First-principles data

Fe₃Mn₂ (001) (space group C2/m), 4.4 Å thick film | MACE-MPA-0 (machine-learned potential) | specific surface energy: 2.4 J m-2
MoSi (space group P213) | WC (remark: doubtful: the average over energy may be far from the value at the Fermi level itself, and can even change the other way) | DOS near E_F (about ±0.4 eV): 0.649 states/eV per atom
Al₃As₃GaP (010) (space group Cm), 10.0 Å thick film | SevenNet-0 (machine-learned potential) | specific surface energy: 0.6 J m-2
Sb₂Ti (101) (space group I4/mcm), 11.0 Å thick film | r2SCAN | E_vac − E_F: 4.3 eV
In₃SSe₃Zn (space group Pm3̄m) | r2SCAN (remark: doubtful: the cell and its end members may not have kept one structure) | ΔH_mix relative to In₄Se₃S (Pm3̄m) and Zn₄Se₃S (Pm3̄m): 10.13 meV per atom
MoP₂Zr (010) (space group Imm2), 5.1 Å thick film | PET-OMat-S (machine-learned potential) | specific surface energy: 2.0 J m-2
Cd₃Se₂Te₂Zn (space group Cmm2) | PBEsol | B_0: 49 GPa
γ-CuTi (001) (space group P4/nmm), 17.5 Å thick film | LDA | E_vac − E_F: 3.6 eV
ordered WGe₀.₅Si₁.₅ (space group Amm2), neutral point defect V_Si (next to 5 Si and 5 W), simulation box of 36 atoms | PBE | DOS near E_F (about ±0.4 eV): 0.297 states/eV per atom
ordered InTe₀.₅Se₀.₅ (space group Cm) | r²SCAN+D3(BJ) | mean layer spacing: 8.749 Å
NiPdSi (space group P31m), point defect Zn_Si (next to 6 Ni and 3 Pd), on 1 of 9 sublattice sites | rev-vdW-DF2 (remark: doubtful: it includes the strain energy of another functional's geometry) | substitutional energy: 1.7 eV
Mg₂O₃Zn (space group P3̄m1), neutral point defect V_O (next to 6 Mg), 24-atom supercell, elemental reference states | MACE-MPA-0 (machine-learned potential) | formation energy E_f: 7.4 eV
ordered Ba₁.₅Sr₀.₅Bi (100) (space group Immm), 10.6 Å thick film | PBEsol | ionization energy: 1.5 eV
ordered Hf₀.₅Ti₀.₅O₂ (001) (space group P2₁), 5.0 Å thick film | PBEsol | theoretical minimum vertical band gap: 2.809 eV
CSn (101̄0) (space group P6₃mc), d_slab = 12.3 Å, hydrogen termination | PBEsol | electron affinity (EA): 2.9 eV
Pb2TeS (space group P4/mmm), (110) surface, 6.3 Å film | rev-vdW-DF2 (remark: doubtful: it includes the strain energy of another functional's geometry) | specific surface energy: 0.2 J m-2
ClKO₃ phase II (space group R3m) | r2SCAN | ω_max(Γ) of the simulation cell: 970.9 1/cm
ordered SnSe₁.₇₅S₀.₂₅ (space group P1) | LDA | directionally averaged hole effective mass (harmonic mean): 0.304 m_0 | ΔH_mix relative to SnS₂ (I4̄2d) and SnSe₂ (I4̄2d): 1.551 meV per atom
Sr2HfTiO6 (space group Fm-3m) | PBE (remark: doubtful: the cell and its end members may not have kept one structure) | ΔH_mix relative to SrTiO₃ (Pm3̄m) and SrHfO₃ (Pm3̄m): 4.534 meV per atom
LiNbO3-type LiO₃Ta | PET-OMat-S (machine-learned potential) | G_VRH: 85.00 GPa | modulus of elasticity (Hill average): 207.3 GPa | C11: 219.6 GPa | C12: 48.77 GPa | C13: 80.27 GPa | C33: 262.2 GPa; vs measured: shear modulus = 92.02 GPa (trigonal, 298 K, Hill average of single-crystal elastic constants), Young's modulus = 200 GPa (approximate value), C11 = 228 GPa (single crystal, 298 K, constant electric field), C12 = 47 GPa (single crystal, 298 K), C13 = 80 GPa (trigonal, single crystal, constant electric field), C33 = 279.8 GPa (trigonal, single crystal)
3R-S₂W, 2D sheet, 4L | optB88-vdW | theoretical band gap: 1.0 eV; vs measured: S2W (R3m): optical gap = 2.12 eV (nanostructure, 1 layer, 12 K, reflection contrast)
BaBiLi (112̄0) (space group P6̄m2), 7.3 Å thick film | PBE | theoretical band gap: 0.0 eV
hexagonal perovskite Cl₃CsMg (112̄0), 7.4 Å thick film | PBE | average nearest-neighbour interatomic distance: 2.694 Å | slab thickness d between the centres of the outermost atoms: 6.747 Å | minimum atomic pair distance r_min: 2.445 Å
Mg2SnSe3 (space group Immm), Ga substituting for Sn, 1 in 5 | LDA | theoretical width of the largest electronic gap close to E_F: 0.472 eV | theoretical HOMO-LUMO energy gap ΔE_HL: 0.000 eV
Y2PBr2Cl (space group P4/mmm) | MACE-MPA-0 (machine-learned potential) | volume per atom: 29 Å3/atom
AgCa₂Si (010) (space group Amm2), 3.9 Å thick film | PBE | specific surface energy: 0.6 J m-2
AlB₂N₃ (100) (space group I4̄m2), 8.2 Å thick film | PBE+D3(BJ) | ionization energy: 5.4 eV
Al₂GaInO₆ (space group R3) | SevenNet-l3i5+D3(BJ) (machine-learned potential) | volume per atom: 10 Å3/atom
Ta2Nb2C3 (space group R3m), (11-20) surface, 7.8 Å film | r2SCAN (remark: doubtful: it includes the strain energy of another functional's geometry) | specific surface energy: 3.5 J m-2
AgCuAl2 (space group P4mm), (110) surface, 6.0 Å film | PBEsol | DOS near E_F (about ±0.2 eV): 0.383 states/eV per atom
As₂Nb (100) (space group C2/m), 12.3 Å thick film | PBE | average nearest-neighbour interatomic distance: 2.640 Å | slab thickness d between the centres of the outermost atoms: 10.65 Å | minimum atomic pair distance r_min: 2.569 Å
MoReSe₄ (space group C2/m), 2D sheet, 2L | r²SCAN+rVV10 | cleavage energy: 0.4 J m-2